First-principles data

compound, space group, system, experiment, theory, remark, volume [Å³ per atom]
Ir3Co4Ni, P4mm, -, -, DFT (r2SCAN), doubtful, 12
PbCdSe2, P3m1, at 6 GPa, -, DFT (PBEsol), -, 29
Ba3Mg2Cu2Bi4, "P-3m1, #164", -, -, DFT (r2SCAN), -, 32
CdScSbS, "R3m, #160", -, -, B3PW91, -, 31
In3As2Sb, "Immm, #71", "(001) biaxial strain, ε = +3%", -, HISS, -, 25
cubic perovskite SrTaO3, Pm-3m, +3% biaxial strain in the (110) plane, -, AM05, -, 13
CdS (cadmium monosulfide), "P6_3mc, #186", -, CdS (F-43m): volume 24.81 Å³/atom (diffraction), MACE-MPA-0 (machine-learned potential), -, 26
MgPb3Se2Te2, "R3m, #160", -, -, PET-MAD-S 1.6 (machine-learned potential), -, 30